r²SCAN predicts that LiRuB in Fdd2 has a V/N of 12.0 A^3/atom.

the RPA on the volume (on PBEsol's orbitals) gives InS (indium sulfide) in Pnnm a V_RPA of 23.46 A^3/atom. As measured, it has a volume of 23.29 Å³/atom (diffraction).

HSE06 gives Li2BeGe in F-43m a calculated energy gap of 0.60 eV.

r²SCAN predicts that U5P2S3 in R-3m has a V/N of 22.2 A^3/atom.

r2SCAN+U gives Y2CoTiO6 (yttrium cobalt titanium oxide) in P21/m a maximum local magnetic moment of 2.56 μB, a spontaneous magnetization of 0.00 T and an energy change from FM to the most stable non-FM ordering of -13 meV per magnetic atom.

PBE gives Cr3N2H in R-3m a modulus of rigidity (G) of 197 GPa and a tensile modulus of 465 GPa.

r²SCAN gives Sr6Sn2Ge (strontium tin germanide) in P-62m a crystal density of 4.18 g/cm3, a decomposition energy (negative if stable) of 39 meV atom⁻¹, a cohesive energy Ec of 3.03 eV/atom and a density of states at the Fermi level of 0.01 per eV per atom.

r²SCAN gives TaMoN2 in Pmmn a B0 of 347 GPa.